DFT results

1. 1T-TaTe₂ (#164), ultrathin sheet, 4 layers: N12 calculated energy band gap 0.00 eV [observed: bulk TaTe2 (C2/m): band gap = 0 eV (metallic, no gap)]
2. Rh9 Si2 Sn3 Y3 (#189): hybrid DFT (HSE06) electronic density of states near the Fermi level (within about 0.4 eV) 0.190 states/eV per atom
3. Ge2 Ir3 Sc3 Si1 (#157): DFT (r2SCAN) electronic density of states near the Fermi level (within about 0.4 eV) 0.298 states/eV per atom
4. Al2 S3 (#109): DFT-PBEsol bulk modulus B 31 GPa